DFT results

ordered Cd0.75Hg0.25Se0.5Te0.5 (P3m1) | rev-vdW-DF2 (remark: without LO-TO splitting) | highest-frequency Γ mode without LO–TO splitting 180 cm-1
H6MnNa3 (R-3), under biaxial strain of -3.6% in the (11-20) plane | GGA-PBEsol (remark: without LO-TO splitting) | highest-frequency Γ mode without LO–TO splitting 1849 cm-1
A15 V3Sn (Pm-3n) | CHGNet 0.3.0 (machine-learned potential) (remark: without LO-TO splitting) | highest-frequency Γ mode without LO–TO splitting 213 cm-1
Ge2LaPd2Zr (P-3m1), with the lattice vectors of LaZrNi2Ge2 | r²SCAN (remark: without LO-TO splitting) | highest-frequency Γ mode without LO–TO splitting 280 cm-1
IrPt (Pmma), with the lattice vectors of CoPt | r²SCAN (remark: without LO-TO splitting) | highest-frequency Γ mode without LO–TO splitting 257 cm-1
SrHfNiAs2 (I-4m2), on the lattice of SrTiNiAs2 | r²SCAN (remark: without LO-TO splitting) | highest-frequency Γ mode without LO–TO splitting 259 cm-1
In7Zn2 (P-31m), with the lattice vectors of In7Pb2 | GGA-PBEsol (remark: without LO-TO splitting) | highest-frequency Γ mode without LO–TO splitting 95 cm-1
InB4P4Sb (I-4) | r²SCAN (remark: without LO-TO splitting) | highest-frequency Γ mode without LO–TO splitting 704 cm-1
ordered BeSiP1.5Sb0.5 (C2) | HSE (remark: without LO-TO splitting) | highest-frequency Γ mode without LO–TO splitting 590 cm-1
Ti3AlC (Pm-3m), +2.4% biaxial strain in the (001) plane | HSE03 (remark: without LO-TO splitting) | highest-frequency Γ mode without LO–TO splitting 736 cm-1
Nb2Se6Sr (C2/m) | SevenNet-0 (machine-learned potential) (remark: without LO-TO splitting) | highest-frequency Γ mode without LO–TO splitting 277 cm-1
Al2MoPt (P4/mmm), under biaxial strain of -1% in the (001) plane | PET-MAD-S 1.6 (machine-learned potential) (remark: without LO-TO splitting) | highest-frequency Γ mode without LO–TO splitting 384 cm-1
MoAs2 (C2/m) | GGA-PBEsol (remark: without LO-TO splitting) | highest-frequency Γ mode without LO–TO splitting 309 cm-1
Ag2BaSe2 (I4_1/amd) | GGA-PBEsol (remark: without LO-TO splitting) | highest-frequency Γ mode without LO–TO splitting 248 cm-1
CoGeMnZr (F-43m), under biaxial strain of -1.5% in the (001) plane | GGA-PBEsol (remark: without LO-TO splitting) | highest-frequency Γ mode without LO–TO splitting 259 cm-1
La2CoNiO6 (R-3), +3.6% shear strain between [11-20] and [1-100] | MACE-MPA-0 (machine-learned potential) (remark: without LO-TO splitting) | highest-frequency Γ mode without LO–TO splitting 398 cm-1
AgAuInNi (I-4m2) | MACE-MPA-0 (machine-learned potential) (remark: without LO-TO splitting) | highest-frequency Γ mode without LO–TO splitting 150 cm-1
magnesium metavanadate (C2/m) | AM05 (remark: without LO-TO splitting) | highest-frequency Γ mode without LO–TO splitting 998 cm-1 [observed: highest zone-centre phonon 922 cm⁻¹ (monoclinic brannerite-type, powder, 300 K, Raman)]
wolframite-type MgWO4 (P2/c), +2% biaxial strain in the (001) plane, other dimensions held | r²SCAN (remark: without LO-TO splitting) | highest-frequency Γ mode without LO–TO splitting 897 cm-1 [observed: unstrained MgWO4 (wolframite, P2/c): highest zone-centre phonon 916.8 cm⁻¹ (298 K, highest Raman-active mode, Ag; infrared modes not listed, Raman spectroscopy)]
CuO2Tl (R-3m) | HSE (remark: without LO-TO splitting) | highest-frequency Γ mode without LO–TO splitting 628 cm-1
As2Na4Zn (R-3m), under biaxial strain of -0.8% in the (0001) plane | PET-MAD-S 1.6 (machine-learned potential) (remark: without LO-TO splitting) | highest-frequency Γ mode without LO–TO splitting 339 cm-1
Au2C (P63/mmc), on the lattice of Au2B | GGA-PBEsol (remark: without LO-TO splitting) | highest-frequency Γ mode without LO–TO splitting 266 cm-1
lutetium pyrosilicate (C2/m) | GGA-PBEsol (remark: without LO-TO splitting) | highest-frequency Γ mode without LO–TO splitting 1080 cm-1
Cu2FeGa4 (I4/mmm) | GGA-PBEsol (remark: without LO-TO splitting) | highest-frequency Γ mode without LO–TO splitting 292 cm-1
Ga2S5Zn2 (P-3m1) | r2SCAN+D3(BJ) (remark: without LO-TO splitting) | highest-frequency Γ mode without LO–TO splitting 453 cm-1
InMn (P6/mmm), uniaxial strain ∥ [11-20]: +1% | GGA-PBEsol (remark: without LO-TO splitting) | highest-frequency Γ mode without LO–TO splitting 251 cm-1
CuLa2LiO2Te2 (P-4m2) | r2SCAN+D4 (remark: without LO-TO splitting) | highest-frequency Γ mode without LO–TO splitting 429 cm-1
Ru2VZn (Fm-3m), under 10 GPa | GGA-PBEsol (remark: without LO-TO splitting) | highest-frequency Γ mode without LO–TO splitting 256 cm-1
As4Au2Ba3Zn2 (P-3m1), +3% [1-100] uniaxial strain, lateral dimensions fixed | r²SCAN (remark: without LO-TO splitting) | highest-frequency Γ mode without LO–TO splitting 202 cm-1
RuV2W (Fm-3m), under 3 GPa | GGA-PBEsol (remark: without LO-TO splitting) | highest-frequency Γ mode without LO–TO splitting 273 cm-1
ordered AlP0.5As0.25Sb0.25 (R3m), under 8 GPa | r²SCAN (remark: without LO-TO splitting) | highest-frequency Γ mode without LO–TO splitting 480 cm-1
L12 MgPt3 | r²SCAN (remark: without LO-TO splitting) | highest-frequency Γ mode without LO–TO splitting 273 cm-1